DFT results

Within r2SCAN+rVV10, C12H6CdF2N2O4 (C2/c) is found to have an effective mass of electrons of 2.90 m_0. Ca6Ga5Al (Cmmm) was studied in DFT-r2SCAN, where its Bader volume averaged over Ca sites equals 14.8 Å^3, its Bader volume averaged over Ga sites equals 34.0 Å^3 and its Bader volume averaged over Al sites equals 34.2 Å^3. C14H9ClF2O2S (P-1) was studied in r2SCAN+rVV10, where its occupation n_3p per S atom equals 1.8, its centroid of the occupied S 3p PDOS (E_VBM = 0) equals -7.08 eV, its occupation n_3p per Cl atom equals 5.1, its centroid of the occupied Cl 3p PDOS (E_VBM = 0) equals -2.78 eV, its occupation n_2p per F atom equals 5.3 and its centroid of the occupied F 2p PDOS (E_VBM = 0) equals -5.53 eV. Within r2SCAN+rVV10, Cs3Pb2NpS6 (C2/m) is found to have an occupation n_5p per Cs atom of 6.0, a centroid of the occupied Cs 5p PDOS (E_VBM = 0) of -8.47 eV, an occupation n_6s per Pb atom of 1.9, a centroid of the occupied Pb 6s PDOS (E_VBM = 0) of -6.54 eV, an occupation n_6p per Pb atom of 1.5 and an occupation n_6d per Np atom of 2.5. Within r2SCAN+U, BaFe2Nb2(PO4)6 (R3) is found to have an effective mass of holes in the a–b plane of 15 m_0 and a hole mass parallel to the c-axis of 13 m_0. K2AgNpCl8 (P2/m) was studied in r2SCAN+rVV10, where its absolute local spin moment on Ag including SOC equals 0.36 μB, its absolute local spin moment on Np including SOC equals 2.65 μB and its total spin mag. moment incl. SO coupling equals 1.88 μB per formula unit. Within DFT-r2SCAN, Na5GeAs3 (P21/c) is found to have an occupation n_4s per Ge atom of 1.3, a centroid of the occupied Ge 4s PDOS (E_VBM = 0) of -8.94 eV, an occupation n_4p per Ge atom of 2.5, an occupation n_4s per As atom of 1.7, a centroid of the occupied As 4s PDOS (E_VBM = 0) of -9.67 eV and an occupation n_4p per As atom of 4.3. Within DFT-r2SCAN, Ba2Ag5In5 (Amm2) is found to have a Re ε_r at 633 nm wavelength of -7.5 and an absorptive part ε_2 of the complex permittivity for 633 nm light of 20. BaMoTeO5F2 (P21/c) was studied in DFT-r2SCAN, where its average volume per atom equals 15.3 A^3/atom. In experiments on it, the volume is 15.20 Å³/atom (293 K, diffraction). ordered ZnTe0.8S0.2 (Imm2) was studied in r2SCAN+rVV10, where its ΔE(VB1–VB2) equals 0.22 eV. Within r2SCAN shifted to the HSE06 gap, zinc arsenate (P21/c) is found to have a static index of refraction (electronic only) of 1.74, an ion-clamped dielectric constant of 3.02, a RI at 589 nm of 1.76, a Δn (long-wavelength limit) of 0.039, a birefringence at 589 nm of 0.041 and a V-number of 45. Y2NiIr4P3 (P-4m2) was studied in DFT-r2SCAN, where its Bader volume averaged over Y sites equals 13.9 Å^3, its Bader volume averaged over Ni sites equals 11.3 Å^3, its Bader volume averaged over Ir sites equals 19.3 Å^3 and its Bader volume averaged over P sites equals 14.2 Å^3. Rb3Tl3HgF8 (R-3m) was studied in DFT-HSE06, where its computed band gap E_g equals 4.12 eV. Within DFT-r2SCAN, ZrAu6In (C2/m) is found to have a Re ε_r at 633 nm wavelength of -8.7 and an absorptive part ε_2 of the complex permittivity for 633 nm light of 26. Rh2TiSn (I4/mmm) was studied in DFT-r2SCAN, where its G-modulus equals 77.5 GPa, its elastic modulus equals 206 GPa, its ν equals 0.33, its mass density equals 9.96 g/cm3, its bulk modulus (K) equals 203 GPa and its universal elastic anisotropy (A_U) equals 0.75. Ba6Rh2Te (P-31m) was studied in DFT-r2SCAN, where its J_s equals 0.017 T and its spin polarization at E_F equals 0.0 %.